First-principles data

- Sc3CrO6 (R-3): HSE06 highest zone-centre vibrational wavenumber from HSE06, excluding the LO shift 709 cm-1, HSE06 I_IR of the most intense line 1667 km/mol per formula unit, summed intensity of all IR-active modes per unit volume with the HSE06 hybrid functional 85.33 km/mol per Å³, fraction of the total IR intensity in the strongest line (HSE06) 17 %, ν (strongest IR line, HSE06) 409 cm-1
- AlSe (R3m): HSE06+D3 highest zone-centre vibrational wavenumber from HSE06, excluding the LO shift 479 cm-1, dS/dΩ of the strongest Raman line with ω > 50 cm⁻¹ (HSE06) 2637.1 10⁻⁹ per cm and steradian, area of the most intense Raman band as a percentage of the total spectral area (HSE06) 78 %, HSE06 differential Raman cross section per unit volume summed over all non-LO lines above 50 cm⁻¹ 3399.8 10⁻⁹ per cm and steradian, position of the strongest Raman peak (HSE06) 143 cm-1
- CrTi2O5 (P-1): HSE06 highest zone-centre vibrational wavenumber from HSE06, excluding the LO shift 788 cm-1, HSE06 I_IR of the most intense line 1598 km/mol per formula unit, summed intensity of all IR-active modes per unit volume with the HSE06 hybrid functional 115.71 km/mol per Å³, fraction of the total IR intensity in the strongest line (HSE06) 17 %, ν (strongest IR line, HSE06) 482 cm-1
- Ag2Al2SeS3 (C2): HSE06 highest zone-centre vibrational wavenumber from HSE06, excluding the LO shift 437 cm-1, HSE06 Raman efficiency of the most intense line between 150 and 450 cm⁻¹ 368.2 10⁻⁹ per cm and steradian, HSE06-calculated total Raman efficiency S_tot in the 150–450 cm⁻¹ window without LO lines 620.8 10⁻⁹ per cm and steradian, area of the dominant Raman band in the 150–450 cm⁻¹ window normalised to the whole-spectrum area, from the HSE06 hybrid functional 43 %, dominant Raman peak position (HSE06, 150–450 cm⁻¹ window) 270 cm-1
- Cu2GaAlSe2S2 (C2): HSE06 highest zone-centre vibrational wavenumber from HSE06, excluding the LO shift 421 cm-1, HSE06 I_IR of the most intense line 439 km/mol per formula unit, summed intensity of all IR-active modes per unit volume with the HSE06 hybrid functional 12.48 km/mol per Å³, fraction of the total IR intensity in the strongest line (HSE06) 22 %
- spinel Cu2GeO4: HSE06 highest zone-centre vibrational wavenumber from HSE06, excluding the LO shift 815 cm-1, HSE06 I_IR of the most intense line 1686 km/mol per formula unit, summed intensity of all IR-active modes per unit volume with the HSE06 hybrid functional 52.55 km/mol per Å³, fraction of the total IR intensity in the strongest line (HSE06) 42 %, ν (strongest IR line, HSE06) 698 cm-1
- NiAsO3 (P-31m): HSE06 highest zone-centre vibrational wavenumber from HSE06, excluding the LO shift 852 cm-1, HSE06 I_IR of the most intense line 1270 km/mol per formula unit, summed intensity of all IR-active modes per unit volume with the HSE06 hybrid functional 47.43 km/mol per Å³, fraction of the total IR intensity in the strongest line (HSE06) 43 %, ν (strongest IR line, HSE06) 788 cm-1
- BaSrLaBiO6 (P-1): HSE06 highest zone-centre vibrational wavenumber from HSE06, excluding the LO shift 652 cm-1, HSE06 I_IR of the most intense line 997 km/mol per formula unit, summed intensity of all IR-active modes per unit volume with the HSE06 hybrid functional 50.78 km/mol per Å³, fraction of the total IR intensity in the strongest line (HSE06) 12 %
- SrLaMgNbO6 (Pc): HSE06 highest zone-centre vibrational wavenumber from HSE06, excluding the LO shift 776 cm-1, HSE06 I_IR of the most intense line 1216 km/mol per formula unit, summed intensity of all IR-active modes per unit volume with the HSE06 hybrid functional 81.90 km/mol per Å³, fraction of the total IR intensity in the strongest line (HSE06) 12 %, ν (strongest IR line, HSE06) 323 cm-1
- PtSiSb (Pbca): HSE06+D3 highest zone-centre vibrational wavenumber from HSE06, excluding the LO shift 469 cm-1
- Cu2Al2TeSe3 (C2): HSE06 highest zone-centre vibrational wavenumber from HSE06, excluding the LO shift 363 cm-1, HSE06 Raman efficiency of the most intense line between 150 and 450 cm⁻¹ 615.9 10⁻⁹ per cm and steradian, HSE06-calculated total Raman efficiency S_tot in the 150–450 cm⁻¹ window without LO lines 1956.4 10⁻⁹ per cm and steradian, area of the dominant Raman band in the 150–450 cm⁻¹ window normalised to the whole-spectrum area, from the HSE06 hybrid functional 28 %
- BaAu2SnS4 (C2221): HSE06 highest zone-centre vibrational wavenumber from HSE06, excluding the LO shift 355 cm-1, HSE06 I_IR of the most intense line 239 km/mol per formula unit, summed intensity of all IR-active modes per unit volume with the HSE06 hybrid functional 7.02 km/mol per Å³, fraction of the total IR intensity in the strongest line (HSE06) 16 %, ν (strongest IR line, HSE06) 337 cm-1
- CuMg7O8 (P4/mmm): HSE06 highest zone-centre vibrational wavenumber from HSE06, excluding the LO shift 617 cm-1, HSE06 I_IR of the most intense line 2846 km/mol per formula unit, summed intensity of all IR-active modes per unit volume with the HSE06 hybrid functional 65.71 km/mol per Å³, fraction of the total IR intensity in the strongest line (HSE06) 29 %
- BeI2 (Ibam): HSE06+D3 highest zone-centre vibrational wavenumber from HSE06, excluding the LO shift 517 cm-1, fraction of the total IR intensity in the strongest line (HSE06) 60 %, HSE06 I_IR of the most intense line 580 km/mol per formula unit, summed intensity of all IR-active modes per unit volume with the HSE06 hybrid functional 10.10 km/mol per Å³, ν (strongest IR line, HSE06) 401 cm-1
- InGaS3 (Cmc21): HSE06+D3 highest zone-centre vibrational wavenumber from HSE06, excluding the LO shift 407 cm-1, fraction of the total IR intensity in the strongest line (HSE06) 21 %, HSE06 I_IR of the most intense line 374 km/mol per formula unit, summed intensity of all IR-active modes per unit volume with the HSE06 hybrid functional 16.83 km/mol per Å³, ν (strongest IR line, HSE06) 266 cm-1
- alpha-Na2MoO4: HSE06 highest zone-centre vibrational wavenumber from HSE06, excluding the LO shift 938 cm-1, dS/dΩ of the strongest Raman line with ω > 50 cm⁻¹ (HSE06) 89.1 10⁻⁹ per cm and steradian, HSE06 differential Raman cross section per unit volume summed over all non-LO lines above 50 cm⁻¹ 218.1 10⁻⁹ per cm and steradian, area of the most intense Raman band as a percentage of the total spectral area (HSE06) 41 % [measured: highest zone-centre phonon = 888 cm⁻¹ (cubic spinel, powder, 300 K, Raman spectroscopy)]